First-principles data

crystal & space group & measured & theory & remark & volume per atom [Å³/atom] \\
\hline
RuGa2 & Fddd & - & vdW-DF3-opt2 & - & 14.2 \\
rhombohedral CsGeBr3 & - & - & BLYP & it relaxed far from the starting structure & 46.3 \\
Mg10Si3O14(OH)4 & Pnn2 & volume = 8.94 Å³/atom (diffraction) & DFT-PBEsol & - & 8.9 \\
defect chalcopyrite HgGa2S4 & I-4 & volume = 22.21 Å³/atom (diffraction) & vdW-DF-cx & - & 22.2 \\
ZnTe & - & volume = 28.22 Å³/atom (diffraction) & revTPSS & - & 28.5 \\
orthorhombic SnS & Pnma & volume = 24.31 Å³/atom (diffraction) & DFT-HSE06 & - & 25.1 \\
Be3Mn4Si3O12S & P-43n & volume = 12.14 Å³/atom (diffraction) & PBEsol, at 300 K with vibrations, on the crystal relaxed again in that & - & 12.2 \\
Tl2Cu2SnS4 & Ibam & volume = 22.58 Å³/atom (175 K, diffraction) & HSEsol & - & 22.2 \\